Simulation summary

| Crystal | Symmetry | Case | lab value | Method | Remark | Result |
|---|---|---|---|---|---|---|
| Ho3Pt2Ga9 | Immm | (100) surface, slab: large | - | r2SCAN | - | S adsorption energy (r2SCAN) -2.505 eV |
| hexagonal ReOs | P-6m2 | - | - | r2SCAN | - | density ρ 21.84 g/cm³; E_compound − E_competing phases 12 meV/atom; cohesive energy per atom 7.80 eV/atom; density of states at the Fermi level 0.61 per eV per atom |
| cubic PbTiO3 | Pm-3m | - | - | a search for surface states (r2SCAN) | the crystal distorts in a learned potential | theoretical intrusion of empty surface bands into the bulk gap 0.02 eV; theoretical in-gap extent of occupied surface states above the bulk VBM 0.00 eV; theoretical total extent of surface states into the band gap 0.02 eV |
| rhombohedral InGeSe | R-3m | - | - | HSE06+D3 | - | net spin moment 0.00 μB/atom |
| monoclinic K2SnBr6 | - | - | formation enthalpy = -1214 kJ/mol, or -1.398 eV per atom (at 298 K, by solution calorimetry) | r2SCAN+rVV10 | - | formation enthalpy -1.36 eV/atom |
| (01-12)-oriented rhombohedral Ag24SeS7F8 surface | R3 | - | - | r2SCAN | - | surface energy 0.36 J/m^2 |
| orthorhombic Sm2InTe | Cmcm | - | - | r2SCAN+rVV10 | - | formation enthalpy -1.19 eV/atom |
| orthorhombic YScSe3 | Cmcm | - | - | r2SCAN | - | density ρ 5.20 g/cm³; E_compound − E_competing phases 23 meV/atom; cohesive energy per atom 5.21 eV/atom |
| orthorhombic CaAuIn | Pnma | - | - | r2SCAN+rVV10 | - | theoretical band gap 0.00 eV |
| orthorhombic TiRh2Sn2 | Pmmn | neutral Sn vacancy, Sn-rich regime | - | r2SCAN | - | E_form 1.59 eV |
| (21-30)-oriented hexagonal La2In surface | P-6m2 | - | - | r2SCAN | - | surface energy 0.84 J/m^2 |
| hexagonal LuAl3C3 | P63/mmc | - | - | r2SCAN+rVV10 | - | bulk modulus 175 GPa |
| Mg3ZnTe4 | P-43m | - | - | HSE06 | - | formation enthalpy -0.93 eV/atom |
| tetragonal CuInGeSe4 | I-4 | - | - | r2SCAN | - | cell volume per atom 25.7 Å³ per atom |
| (0001)-oriented hexagonal HfTaPd6 surface | P63/mmc | - | - | r2SCAN | - | surface energy 1.76 J/m^2 |
| (0001)-oriented rhombohedral CuGeAsTe surface | R3m | - | - | RPBE | - | surface energy 0.24 J/m^2 |
| CuAu-ordered GaAlAs2 | P-4m2 | - | - | r2SCAN | - | formation enthalpy -0.54 eV/atom |
| Ho6TlGa2 | Immm | (112) surface | - | r2SCAN | - | surface energy 1.28 J/m^2 |
| orthorhombic SmTmO3 | Pnma | - | - | the Hubbard-I limit (on PBEsol, with multiplets scaled to measurement) | - | f-ion oxidation state (Hubbard-I) 3; energy to transfer an electron from the valence band to the f shell (Hubbard-I) 4.3 eV |
| cubic Mn2Ti3O8 | P4332 | - | - | r2SCAN | - | density ρ 4.11 g/cm³; E_compound − E_competing phases 18 meV/atom; cohesive energy per atom 6.25 eV/atom |
| cubic Ca3MgO4 | Pm-3m | - | - | r2SCAN | - | theoretical band gap 4.24 eV |
| triclinic PtC4O2N2H10Cl2 | P-1 | - | volume = 10.93 Å³/atom (100 K, diffraction) | r2SCAN+rVV10 | - | cell volume per atom 10.1 Å³ per atom |
| monoclinic SbSe2 | C2/m | - | - | HSE06+D3 | - | formation enthalpy -0.24 eV/atom |
| tetragonal ordered Mg0.8Hg0.2Se | I-4m2 | - | - | r2SCAN+rVV10 | - | E_b (hydrogenic donor) 40.6 meV; effective Bohr radius of a hydrogenic donor 19.8 Å; static dielectric constant for point-charge screening 9.1 |